Calculated properties

formula, space group, case, method, remark, result, experimental value
cubic Y₂O₃, "Ia-3, #206", "neutral Va_Y center (site 1 of 2), 40-atom host supercell", PBEsol, -, total magnetic moment per cell 3 μB; highest spin magnetic moment among all atomic sites 0.298 μB, -
monoclinic Pb₂Be₂MgS₅(100), "C2/m, #12", 19.3 Å thick layer, HSE06@PBE, -, E_vac − E_CBM 4.76 eV, -
SiGe, Cm, -, PBEsol, -, a-axis length 12.99 Å; unit-cell parameter b 3.924 Å; lattice parameter c 9.596 Å, -
orthorhombic WTiO₄, "Cmmm, #65", -, PBE, -, D(E) averaged from about 0.2 eV below to about 0.2 eV above EF 0.628 states/eV per atom, -
rhombohedral Sn₂SO₃, "R-3m, #166", "neutral Va_Sn center (6-fold site), 24-atom host supercell", PBEsol, -, total magnetic moment per cell 4.001 μB; highest spin magnetic moment among all atomic sites 0.553 μB, -
monoclinic HfZrS₄(010), "P2₁/m, #11", 3.8 Å thick layer, HSE06, -, calculated lowest direct bandgap 2.908 eV, -
Cd3S2Se, P3m1, "(11-20) surface, 8.5 Å film", PET-OMat-S (machine-learned potential), -, surface energy σ 0.30 J/m², -
L10 PdPt(101), -, 4.6 Å thick layer, PET-MAD-S 1.6 (machine-learned potential), -, surface energy σ 1.70 J/m², -
rutile TiO₂, "P4₂/mnm, #136", "Nb_Ti center, 1 of 8 replaced", LDA+U, "doubtful: the moment doesn't fit the electron count, so bands are partly filled on this k-mesh", total magnetic moment per cell 0.528 μB; highest spin magnetic moment among all atomic sites 0.087 μB, -
monoclinic Sn₂Ge₇Si₇, "C2, #5", "neutral Va_Ge center (site 4 of 4), 32-atom host supercell", PBEsol, -, average outward displacement of the defect's nearest neighbors -0.428 Å; largest atomic shift in the host crystal 1.154 Å, -
trigonal In₂AlP₂As(11-20), "P3m1, #156", 6.2 Å thick layer, PET-OMat-S (machine-learned potential), -, surface energy σ 0.58 J/m², -
orthorhombic NiAl(001), "Pmmn, #59", 15.3 Å thick layer, r²SCAN, -, work function φ 3.92 eV, "NiAl (CsCl structure (B2), Pm-3m): work function 4.81 eV ((110) face, photoemission low-energy cutoff)"